{"formula": "SnZr₂Hf₂S₁₀", "sg": "P3̄m1, no. 164", "case": "+0.75% biaxial strain parallel to (0001)", "xc": "DFT-LDA", "calculated minimum direct band gap [eV]": 1.282}
{"formula": "orthorhombic iron tetraboride", "case": "-2.4% biaxial strain parallel to (100)", "xc": "GGA-PBEsol", "volume [Å³ per atom]": 6.9, "lab value": "unstrained FeB4 (Pnnm): volume 7.28 Å³/atom (diffraction)"}
{"formula": "Sn₂Cd₃Ag₃", "sg": "Pmm2, no. 25", "case": "[001]–[100] shear strain: +0.75%", "xc": "GGA-PBEsol", "density of states within about 0.2 eV of the Fermi energy [states/eV per atom]": 0.319, "strain energy [meV/atom]": 0.046, "σ_shear [GPa]": 0.112}
{"formula": "Pb₂Cs₂Cl₃Br₃", "sg": "P4̄m2, no. 115", "case": "+2% biaxial strain parallel to (001), zero out-of-plane strain", "xc": "GGA-PBEsol", "directionally averaged hole effective mass (harmonic mean) [mₑ]": 0.174, "strain energy [meV/atom]": 5.089, "average in-plane stress (tensile positive) [GPa]": 1.084}
{"formula": "Cd3ZnSe2Te2", "sg": "P3m1", "xc": "r²SCAN", "conduction-band effective mass [mₑ]": 0.10}
{"formula": "AlSc₃YN₅", "sg": "Imm2, no. 44", "case": "+1.2% biaxial strain parallel to (010)", "xc": "r²SCAN", "largest Y–ligand distance in the first coordination shell [Å]": 2.409, "strain along the (010) plane normal [%]": -0.738}
{"formula": "TiSnBa₂O₆", "sg": "P4/mmm, no. 123", "case": "-1.5% biaxial strain parallel to (110)", "xc": "rigid-ion Morse (force field)", "volume [Å³ per atom]": 13.2}
{"formula": "MgSnN2", "sg": "P3m1", "xc": "GGA-PBE", "density ρ [g/cc]": 4.916, "mean NN distance [Å]": 2.065, "lattice constant a [Å]": 3.453, "c-axis lattice parameter [Å]": 5.596, "mean bond length between the Mg site and its 4 nearest neighbours [Å]": 2.100}
{"formula": "Mn₃MgGe₂O₈", "sg": "C2/m, no. 12", "xc": "PBE+U", "maximum local spin moment [μB]": 4.610}
{"formula": "Al₃NiCuIr", "sg": "P4mm, no. 99", "xc": "PET-OMat-S (machine-learned potential)", "remark": "without LO-TO splitting", "highest phonon wavenumber at q = 0 (without LO–TO splitting) [cm-1]": 376}
{"formula": "NbTa₃C₄", "sg": "Cmmm, no. 65", "xc": "GGA-PBEsol", "E_f [eV atom⁻¹]": -0.67}
{"formula": "InGaO₃", "sg": "R3c, no. 161", "xc": "PET-OMat-S+D3(BJ) (machine-learned potential)", "volume [Å³ per atom]": 11.3, "lab value": "InGaO3 (P63/mmc): volume 11.42 Å³/atom (diffraction)"}
{"formula": "Zn₂HgTe₃", "sg": "P6₃mc, no. 186", "xc": "GGA-PBEsol", "remark": "doubtful: the gap is so narrow that the bands may be inverted", "directionally averaged hole effective mass (harmonic mean) [mₑ]": 0.086}
{"formula": "yttrium sesquichloride (Y₂Cl₃)", "sg": "C2/m, no. 12", "case": "+3.6% biaxial strain parallel to (001)", "xc": "GGA-PBE", "unit-cell edge length b [Å]": 3.984, "density ρ [g/cc]": 3.302, "mean NN distance [Å]": 2.742, "shortest Cl nearest-neighbour distance [Å]": 2.709, "largest Cl–ligand distance in the first coordination shell [Å]": 2.839, "strain along the (001) plane normal [%]": -1.563, "lab value": "Y2Cl3 (C2/m): a = 15.144, b = 3.825, c = 10.077 Å (powder, Guinier X-ray diffraction, on the paper's own axes)"}
{"formula": "lithium iron nitride (Li₃FeN₂)", "sg": "Ibam, no. 72", "case": "uniaxially strained by +1% along [010]", "xc": "GGA-PBEsol", "total magnetic moment per atom [μB per atom]": 0.13}
{"formula": "TiSTe", "case": "sheet, +1% biaxial strain in its plane", "xc": "r²SCAN", "remark": "doubtful", "density of states within about 0.2 eV of the Fermi energy [states/eV per atom]": 0.245}
{"formula": "Sn3Sb2", "sg": "Pn-3m", "xc": "PET-OMat-S (machine-learned potential)", "E_f [eV atom⁻¹]": 0.19}
{"formula": "cesium metaarsenite (CsAsO₂)", "sg": "P6₃/mmc, no. 194", "xc": "GGA-PBEsol", "E_f [eV atom⁻¹]": -0.98}
{"formula": "WTa₃C₂N₂", "sg": "Cm, no. 8", "xc": "PET-OMAD-S (machine-learned potential)", "E_f [eV atom⁻¹]": -0.80}
{"formula": "cadmium sulfide (CdS)", "sg": "P6₃mc, no. 186", "case": "with the lattice vectors of CdSe", "xc": "rVV10", "directionally averaged hole effective mass (harmonic mean) [mₑ]": 0.224, "lab value": "unstrained CdS (wurtzite, P63mc): hole mass 0.8 m_e"}
{"formula": "SrMn4Cu4As4", "sg": "I4/m", "xc": "GGA-PBE", "total magnetic moment per atom [μB per atom]": 0.00}
{"formula": "BiCd₂AsSe₆", "sg": "P31m, no. 157", "xc": "GGA-PBE", "density of states within about 0.2 eV of the Fermi energy [states/eV per atom]": 0.683}
{"formula": "Sr3HfTi2O9", "sg": "P-3m1", "xc": "r²SCAN", "conduction-band effective mass [mₑ]": 0.66}
{"formula": "CrZn2Te3", "sg": "Imm2", "case": "at 3 GPa", "xc": "GGA-PBEsol", "density of states within about 0.2 eV of the Fermi energy [states/eV per atom]": 0.378, "electron spin polarization in an energy window around E_F [%]": 100, "maximum local spin moment [μB]": 4.119}